Simulation summary

Q: What does HSE06 hybrid DFT give for the (110) facet of MgTi<sub>2</sub>Nb [P4/mmm, No. 123] (11.7 Å thick)?
A: The density of states within about 0.2 eV of the Fermi energy is 0.916 states/eV per atom.

Q: What does r2SCAN meta-GGA give for Ga substituting for Pb in PbRu2TiO6 [R3] (1 in 4)?
A: The density of states within about 0.4 eV of the Fermi energy is 0.363 states/eV per atom, the spin polarization near E<sub>F</sub> is -59.15 %, the total spin magnetic moment of the cell is 7 μB and the maximum spin magnetic moment on a single atom is 0.677 μB.

Task: estimate the TM result for a niobium-for-tungsten substitution (Nb<sub>W</sub>) (site 1 of 5) in ordered WGe<sub>0.2</sub>Si<sub>1.8</sub> [I4mm, No. 107] (Nb doping level: 20%).
Answer: density of states within about 0.4 eV of the Fermi energy 0.189 states/eV per atom

Task: estimate the MS-B86bl result for the (110) facet of TiWB<sub>2</sub> [Amm2, No. 38] (4.4 Å thick).
Answer: work function 4.30 eV

Q: What does WC give for Sc6AlGaO2 [Fmmm] (remark: doubtful: it includes the strain energy of another functional's geometry)?
A: The excess enthalpy over a mechanical mixture of Pmmm Sc<sub>3</sub>GaO and Pmmm Sc<sub>3</sub>AlO is 1.893 meV/atom.

Q: What does TM give for a tin-for-bismuth substitution (Sn<sub>Bi</sub>) in KLi<sub>6</sub>BiO<sub>6</sub> [R-3m, No. 166] (site fraction 1/4) (remark: doubtful: it includes the strain energy of another functional's geometry)?
A: The substitution energy E<sub>sub</sub> is -0.59 eV.

Q: What does HSEsol give for the (100) surface of CaVAs2O8 [C2/m] (4.0 Å film)?
A: The ionization potential (IP) is 6.55 eV.

Task: estimate the HSE06+D3(BJ) result for a two-dimensional crystal of Hf<sub>3</sub>V<sub>2</sub>S<sub>10</sub> [C2/m, No. 12] (2-layer-thick film).
Answer: net magnetic moment μ 0.13 Bohr magnetons per atom

Task: estimate the GGA-PBEsol result for the (111) facet of Mg<sub>6</sub>Ga<sub>2</sub>N [Fm-3m, No. 225] (19.8 Å thick).
Answer: work function 3.88 eV

Task: estimate the AM05 result for Cs<sub>2</sub>Rb<sub>4</sub>Au<sub>6</sub>Sb<sub>3</sub>As [Pm, No. 6] (remark: doubtful).
Answer: electron effective mass 0.34 m_0

Task: estimate the DFT-LDA result for a neutral Ta-on-Cu antisite in Ta3Cu [Pm-3n] (32-atom cell).
Answer: density of states within about 0.4 eV of the Fermi energy 0.996 states/eV per atom

Task: estimate the PET-OMat-S (machine-learned potential) result for the (100) facet of HgS [Pmmn, No. 59] (4.2 Å thick).
Answer: surface energy per unit area 0.10 J m-2

Task: estimate the GGA-PBEsol result for the neutral gallium vacancy (V<sub>Ga</sub>) (site 5 of 8) in Ga<sub>8</sub>PAs<sub>4</sub>Sb<sub>3</sub> [R3m, No. 160] (supercell size: 48 atoms, reference: pure elements).
Answer: energy of formation 1.13 eV

Q: What does PET-OMat-S (machine-learned potential) give for AgCuAl<sub>2</sub>Te<sub>4</sub> [I-42m, No. 121]?
A: The heat of formation is -0.34 eV per atom.

Q: What does HSE06 hybrid DFT give for a neutral cadmium antisite on the barium site (Cd<sub>Ba</sub>) in double perovskite Ba<sub>2</sub>CdTeO<sub>6</sub> (supercell size: 30 atoms, reference: pure elements) (remark: doubtful: it includes the strain energy of another functional's geometry)?
A: The energy of formation is 6.24 eV.

Task: estimate the rVV10 result for a neutral Se vacancy (6-fold site) in Zr5P2Se4 [C2/m] (33-atom cell).
Answer: mean outward relaxation of the nearest neighbours around the defect 0.013 Å and largest displacement magnitude among host-lattice atoms 0.082 Å

Q: What does GGA-PBEsol give for the (110) facet of Sc<sub>2</sub>HfIr<sub>3</sub> [P4/mmm, No. 123] (8.8 Å thick) (remark: doubtful)?
A: The density of states within about 0.2 eV of the Fermi energy is 0.693 states/eV per atom.

Q: What does MEAM (force field) give for the (110) facet of CoFe [Pm-3m, No. 221] (9.9 Å thick)?
A: The surface energy per unit area is 2.48 J m-2.

Task: estimate the r2SCAN meta-GGA result for Hf<sub>8</sub>Ti<sub>4</sub>Os<sub>3</sub>Ru [I4/mmm, No. 139] (remark: doubtful: the cell and its end members may not have kept one structure).
Answer: excess enthalpy over a mechanical mixture of P4/mmm Hf<sub>2</sub>TiRu and P4/mmm Hf<sub>2</sub>TiOs -0.815 meV/atom

Task: estimate the GGA-PBEsol result for Co4Ni2Al9 [R3].
Answer: density of states within about 0.4 eV of the Fermi energy 0.625 states/eV per atom and excess enthalpy over a mechanical mixture of P-3m1 Co<sub>2</sub>Al<sub>3</sub> and P-3m1 Ni<sub>2</sub>Al<sub>3</sub> -2.772 meV/atom

Task: estimate the r2SCAN meta-GGA result for Ni substituting for Nb in B-Nb2O5 [C2/c] (1 in 8).
Answer: calculated HOMO-LUMO gap 1.037 eV

Q: What does GGA-PBEsol give for a (010) thin film of ScZrZn<sub>2</sub> (t<sub>film</sub> ≈ 14 Å, surface ∥ parent {110}_cubic, outermost Sc → Lu)?
A: The avg. NN distance r<sub>NN</sub> is 2.809 Å, the height difference Δz between the highest and lowest atoms is 12.06 Å and the substituent–host nearest-neighbor distance in the film is 2.961 Å.

Task: estimate the GGA-PBEsol result for NbPtAu [Cmcm, No. 63].
Answer: volume 16.1 Å³ per atom

Task: estimate the vdW-DF-cx result for a fluorine-for-oxygen substitution (F<sub>O</sub>) (6-fold site) in tetragonal SrTiO<sub>3</sub> [I4/mcm, No. 140] (site fraction 1/24).
Answer: calculated largest E<sub>g</sub> near the Fermi energy 2.004 eV and calculated HOMO-LUMO gap 0.000 eV
When SrTiO3 (perovskite, I4/mcm) is measured, the band gap is 3.25 eV (single crystal, 8 K, time-gated photoluminescence).

Q: What does GGA-PBEsol give for the neutral oxygen interstitial (O<sub>i</sub>) in MnNi<sub>6</sub>Zn [P-6m2, No. 187] (24-site supercell)?
A: The density of states within about 0.4 eV of the Fermi energy is 1.089 states/eV per atom, the spin polarization near E<sub>F</sub> is -9.54 %, the total spin magnetic moment of the cell is 15.98 μB and the maximum spin magnetic moment on a single atom is 3.012 μB.

Task: estimate the GGA-PBEsol result for Zn2Hg2SSeTe2 [Pmm2].
Answer: excess enthalpy over a mechanical mixture of P-4m2 Zn<sub>4</sub>SSeTe<sub>2</sub> and P-4m2 Hg<sub>4</sub>SSeTe<sub>2</sub> 13.73 meV/atom

Q: What does r2SCAN meta-GGA give for the (001) facet of GdVO<sub>4</sub> [I4<sub>1</sub>/a, No. 88] (5.6 Å thick)?
A: The ionization potential (IP) is 7.45 eV.

Q: What does HISS give for the (100) facet of Cs<sub>3</sub>AgF<sub>4</sub> [Immm, No. 71] (10.1 Å thick)?
A: The calculated energy band gap is 3.73 eV.

Task: estimate the HSE03 result for the (11-20) facet of VNiGa [P-6m2, No. 187] (10.1 Å thick) (remark: doubtful: it includes the strain energy of another functional's geometry).
Answer: surface energy per unit area 2.16 J m-2

Task: estimate the r2SCAN+rVV10 result for Ge2STe [Pmc21].
Answer: volume 24.9 Å³ per atom

Task: estimate the GGA-PBEsol result for a neutral Mn-on-Pd antisite (site 3 of 5) in MnPd14Ga [P4/mmm] (32-atom cell, from the pure elements).
Answer: energy of formation -0.53 eV

Task: estimate the r2SCAN+D3(BJ)-ATM result for a two-dimensional crystal of HfZrS<sub>2</sub>Se<sub>2</sub>.
Answer: calculated largest E<sub>g</sub> near the Fermi energy 1.171 eV and calculated HOMO-LUMO gap 1.171 eV